Computed values

We ran GGA-PBEsol on wurtzite SiGe (+3% biaxial strain in the (0001) plane) and found that its volume is 22 Å³/atom. When α-MoSi2 (space group I4/mmm) is calculated with r²SCAN, the volume is 13 Å³/atom. Experimentally, it has a volume of 13.42 Å³/atom (diffraction). When VMnZnAl₉ (space group P6̄m2) is calculated with GGA-PBE, the volume is 16 Å³/atom. We ran revPBE on NbN (space group Fm-3m) and found that its volume is 11 Å³/atom. Measurements on it find a volume of 10.50 Å³/atom (diffraction). We ran GGA-PBE on SnO2 (space group P6222) and found that its volume is 23 Å³/atom. As measured, SnO2 (P42/mnm) has a volume of 11.92 Å³/atom (diffraction). We ran EAM (force field) on WTaAl10 (space group P312) and found that its volume is 17 Å³/atom. When MoSSe (space group P6̄m2) (+1% biaxial strain in the (0001) plane) is calculated with GFN1-xTB (tight binding) (remark: doubtful: it relaxed to a cell whose proportions differ from the given one's by over 8%), the volume is 19 Å³/atom. We ran MACE-MPA-0 (machine-learned potential) on CoFe (space group P3m1) and found that its volume is 12 Å³/atom. Measurements on CoFe (Pm-3m) find a volume of 11.66 Å³/atom (diffraction). We ran MACE-MPA-0 (machine-learned potential) on TiVO₄ (space group I4̄m2) (-0.75% biaxial strain in the (001) plane) and found that its volume is 12 Å³/atom. We ran non-SCC DFTB (tight binding) on silica (space group P6₂22) (+1% biaxial strain in the (11-20) plane) and found that its volume is 13 Å³/atom. In experiments on unstrained SiO2 (P6222), the volume is 13.23 Å³/atom (diffraction). When HgFeAl₄Se₈ (space group F4̄3m) is calculated with GGA-PBE, the volume is 23 Å³/atom. We ran DFT-LDA on NaYBi₆ (space group P4/mmm) (+0.75% uniaxial strain along [001]) and found that its volume is 29 Å³/atom. When Ge₂VPS₅ (space group P3m1) is calculated with rVV10, the volume is 20 Å³/atom. We ran PET-OMat-S (machine-learned potential) on Sr₂TiTaO₆ (space group P4/mmm) and found that its volume is 13 Å³/atom. When Rb₄Au₇Sn₂ (space group R3̄m) (-0.75% uniaxial strain along [0001]) is calculated with GGA-PBEsol, the volume is 30 Å³/atom. In experiments on unstrained Rb4Au7Sn2 (R-3m), the volume is 29.88 Å³/atom (diffraction). We ran PET-OMat-S (machine-learned potential) on Mn₂Co₃Ni₃ (space group Pmm2) and found that its volume is 11 Å³/atom. We ran PET-OMat-S (machine-learned potential) on Pt₂Ni₂GeSi₃ (space group Pm) (+2% uniaxial strain along [100]) and found that its volume is 14 Å³/atom. When LaTaSe4 (space group Cmc21) (at 1 GPa) is calculated with GGA-PBE, the volume is 26 Å³/atom. When Fe2Co3Ni3 (space group P-4m2) (-3% biaxial strain in the (001) plane) is calculated with PET-OMat-S (machine-learned potential), the volume is 11 Å³/atom. When MoFeNi (space group P3m1) is calculated with GGA-PBEsol, the volume is 12 Å³/atom. When NiS3 (space group Pmmm) is calculated with GGA-PBEsol, the volume is 14 Å³/atom. When In₂Sc₅N₇ (space group I4̄m2) is calculated with GGA-PBEsol, the volume is 15 Å³/atom. We ran GGA-PBEsol on Ga₅NP₃As (space group Imm2) and found that its volume is 19 Å³/atom. We ran GFN1-xTB (tight binding) on ZrSe2 (space group P-3m1) (remark: doubtful: it relaxed to a cell whose proportions differ from the given one's by over 8%) and found that its volume is 24 Å³/atom. We ran MACE-MPA-0 (machine-learned potential) on cubic BaFeO3 (space group Pm-3m) (+1% biaxial strain in the (001) plane) and found that its volume is 13 Å³/atom. In experiments on unstrained BaFeO3 (R3m), the volume is 13.08 Å³/atom (293 K, diffraction). When In₂Ga (space group Fmmm) (Fmm2 order) is calculated with GGA-PBEsol, the volume is 23 Å³/atom. We ran GFN1-xTB (tight binding) on β-titanium and found that its volume is 18 Å³/atom. Experiment gives it a volume of 17.68 Å³/atom (298 K, diffraction). When Mg2CrWO8 (space group Amm2) is calculated with PBE+U, the volume is 13 Å³/atom. We ran PET-OMat-S (machine-learned potential) on SnPbGe₂ (space group P4̄m2) and found that its volume is 32 Å³/atom. When CoSb₆Te₂ (space group P6̄2m) is calculated with PET-OMat-S (machine-learned potential), the volume is 27 Å³/atom. We ran PET-OMAD-S (machine-learned potential) on ZnCdO₂ (space group Cm) (-2% biaxial strain in the (010) plane) and found that its volume is 14 Å³/atom. We ran GGA-PBEsol on Ge₅Si (space group P3̄m1) (-3% biaxial strain in the (0001) plane) and found that its volume is 21 Å³/atom.